DFT results

Al3B8Mo in Fmmm by a learned potential, Reuss's bound at 300 K, on a structure that the potential relaxed and DFT didn't => bulk modulus in the Reuss approximation at room temperature computed with a machine-learned force field 209.3 GPa
Li2BeSiTe4 in Pc by r2SCAN meta-GGA => D_calc 4.21 g/cm3, cohesive energy (E_coh) 3.19 eV atom⁻¹
thallium(I) oxide in R-3m by derived from a calculation of effective masses (r2SCAN on HSE06+D3's structure, without spin-orbit coupling) => average in-plane hole effective mass (r2SCAN) 0.92 m₀
InO3W in Pm-3m, wavelength: 633, thickness: 10 by DFT (PBEsol) => smallest principal value of ħω_p 5.16 eV, ratio of the second-largest to the largest principal plasma energy 1, spectral reflectance at 633 nm 34 %, −Re(ε)/Im(ε) at a wavelength of 633 nm 0.00, lightness index L* 59, a* (redness/greenness) 7
CuInTl in F-43m by linear response in PBEsol => EPC constant λ 0.40
BaHgIn3 in I4mm by r2SCAN+rVV10 => enthalpy of formation -0.5 eV atom⁻¹
BaCaSnS4 in I-4 by vdW-DF-cx => average volume per atom 28 Å^3/atom
HHf2Ir3Zr3 in P63/mcm by a learned potential, quasi-harmonic to first order, on a structure that the potential relaxed and DFT didn't => linear thermal expansion coefficient αc at room temperature calculated with a machine learning interatomic potential 16.7 ppm/°C
BeNa2O4Si in I-4 by HSE06 hybrid DFT => magnetic moment per atom 0.0 μ_B/atom
S2SrY in R-3m, wavelength: 633, thickness: 10 by DFT (PBEsol) => smallest principal value of ħω_p 4.09 eV, ratio of the second-largest to the largest principal plasma energy 1, optical transmission window width above the lowest-energy plasmon 1.33 eV, spectral reflectance at 633 nm 33 %, −Re(ε)/Im(ε) at a wavelength of 633 nm 0.45, lightness index L* 35
Li3VO4 in P63mc by r2SCAN meta-GGA => ε(0) 6; vs expt.: Li3VO4 (Pmn21): static permittivity 6.65 (powder, microwave dielectric measurement)
Cl4Cs2SeZr in P4/mmm by r2SCAN meta-GGA => electronic contribution to the dielectric constant 3.35, lowest optical phonon frequency -44 cm⁻¹, maximum phonon frequency ω_max at Γ (with NAC) 307 cm⁻¹, maximum principal refractive index n_max 2.16, largest principal value of Z*(Zr) 10.09 e
K3Nb3O6(BO3)2 in P31m by r2SCAN meta-GGA => calculated Kane energy parameter of the lowest vertical band-to-band transition 0.08 eV
L21 InPd2Y by r2SCAN meta-GGA => electron-phonon resistivity at 300 K 22 μΩ cm
F6GeHgRb in C2/m by HSE06 hybrid DFT => calculated energy gap 4.2 eV
ThCu2Si2 in I4/mmm by r2SCAN meta-GGA => enthalpy of formation -0.6 eV atom⁻¹